Zn2Si2AsP3 [C2] by r²SCAN -> maximum phonon frequency at Γ (simulation cell) 483.8 1/cm, alloy formation enthalpy from the I-42d parent compounds ZnSiP2 and ZnSiAs2 4.152 meV/atom
Pb2RbCsSTe2 [Cm] by LDA -> effective mass of electrons 0.63 mₑ
AlZn3Ni4 [I4/mmm], at 7.5 GPa by HSE03 (remark: without LO-TO splitting) -> highest optical phonon frequency at Γ 347 1/cm
TiSb2O6F2 [P-3] by LDA (remark: without LO-TO splitting) -> highest optical phonon frequency at Γ 797 1/cm
BaSi (barium monosilicide) [Imma] by PET-OMat-S (machine-learned potential) -> cell volume per atom 30 Å3/atom; vs measured: BaSi (Cmcm): volume 30.97 Å³/atom (diffraction)
CuZrBa [P4/nmm], on the lattice of BaZrPt by r²SCAN -> mean nearest-neighbor separation 2.942 Å, average Cu-site bond length (4 nearest neighbors) 2.705 Å
ordered Ga0.4Al0.6As [Cm], -1.6% uniaxial strain along [100] by HSE03 -> cell volume per atom 23 Å3/atom
Ag4SrSb2 [R-3m], +1% uniaxial strain along [11-20] by r²SCAN -> c-axis lattice parameter 25.31 Å, crystal density 7.662 g/cm^3, mean nearest-neighbor separation 2.900 Å, shortest center-to-vertex distance in the Sr coordination polyhedron 3.382 Å, maximum first-shell bond length around strontium 3.802 Å, strain averaged over the two transverse directions -0.400 %; vs measured: unstrained Ag4SrSb2 (trigonal CaCu4P2-type, R-3m): a = 4.74, c = 25.029 Å (hexagonal setting, X-ray diffraction)
MgNaSb [P4/nmm] by r²SCAN -> cell volume per atom 27 Å3/atom; vs measured: volume 27.57 Å³/atom (diffraction)
ordered Mg0.5Hg0.5Te [Pmn2_1], at 1 GPa by r2SCAN+SOC -> cell volume per atom 34 Å3/atom
InAgSr [Imm2], -2.25% biaxial strain in the (001) plane by r2SCAN+rVV10 -> cell volume per atom 26 Å3/atom
Sn2HfS2Se4 [P3m1] by r2SCAN+rVV10 -> a 3.752 Å, c-axis lattice parameter 18.42 Å, crystal density 5.885 g/cm^3, mean nearest-neighbor separation 2.640 Å
delta-Al3Ni2 [P-3m1] by HSE06 (remark: without LO-TO splitting) -> highest optical phonon frequency at Γ 374 1/cm
Ti6PdSb2 [P-62m] by rMS-RPBEl -> cell volume per atom 18 Å3/atom
Al4Ti [I4/m] by HISS+SOC -> cell volume per atom 16 Å3/atom
ZnBeSeTe [Pmm2], +1.5% uniaxial strain along [001] by PET-OMat-S+D3(BJ) (machine-learned potential) -> cell volume per atom 22 Å3/atom
ZnSiAsP [I2_12_12_1] by r2SCAN+rVV10 (remark: doubtful: it includes the strain energy of another functional's geometry) -> ΔEf -0.3 eV per atom
CuBaSb [Cmcm] by HSE06 -> calculated energy gap 0.3 eV
Bi2BeK2Cs2 [R3m] by PET-OMat-S (machine-learned potential) -> polycrystalline transverse sound velocity 1.226 km s⁻¹, θD from the mean sound velocity 110.1 K
BeMg2S3 [Cc], +3% shear strain between [010] and [001] by PBEsol0 -> calculated min. direct gap 5.180 eV
LiBeAs [P63mc] by TASK -> reciprocal of the direction-averaged inverse hole effective mass 0.251 mₑ
Cu2PtRhTe8 [C2/m] by LDA -> calculated energy gap 0.0 eV
stannite-type ZnCu2GeTe4, +1.5% uniaxial strain along [100] by HSE06 -> calculated energy gap 0.5 eV
PtRh [Pm-3m] by rVV10 -> cell volume per atom 16 Å3/atom
Ga4As3Bi [P-43m] by PET-OMAD-S (machine-learned potential) -> K0 55 GPa
TlLi2PO4 [I-42m] by AM05 (remark: doubtful) -> reciprocal of the direction-averaged inverse hole effective mass 0.885 mₑ
Al2Pt3La [P6/mmm] by GGA-PBEsol -> D(E) averaged from about 0.4 eV below to about 0.4 eV above EF 0.430 states/eV per atom
MgHgO2 [R-3m] by optB88-vdW -> effective mass of electrons 0.40 mₑ
LuSbBr6 [C2] by HSE06+D3 -> calculated energy gap 3.9 eV
chalcopyrite ZnGeSb2, +1.5% biaxial strain in the (001) plane by PET-OMAD-S (machine-learned potential) -> E(ε) − E(0) 2.782 meV/atom, average in-plane normal stress (+ tensile, − compressive) 1.056 GPa
TiSi2C3 [I-4m2], -0.75% uniaxial strain along [001] by PBEsol on HSE06 bands + spin-orbit coupling -> mean mobility of electrons over crystal directions at room temperature 95.51 cm²/(V s), electron mobility along the stress direction at room temperature 26.05 cm²/(V s), electron mobility μe at room temperature averaged over directions normal to the stress axis 130.2 cm²/(V s)
Nb2O5 (niobium pentoxide) [C2/m], +0.8% uniaxial strain along [100] by r²SCAN -> E(ε) − E(0) 0.119 meV/atom, uniaxial stress (tension positive) 0.268 GPa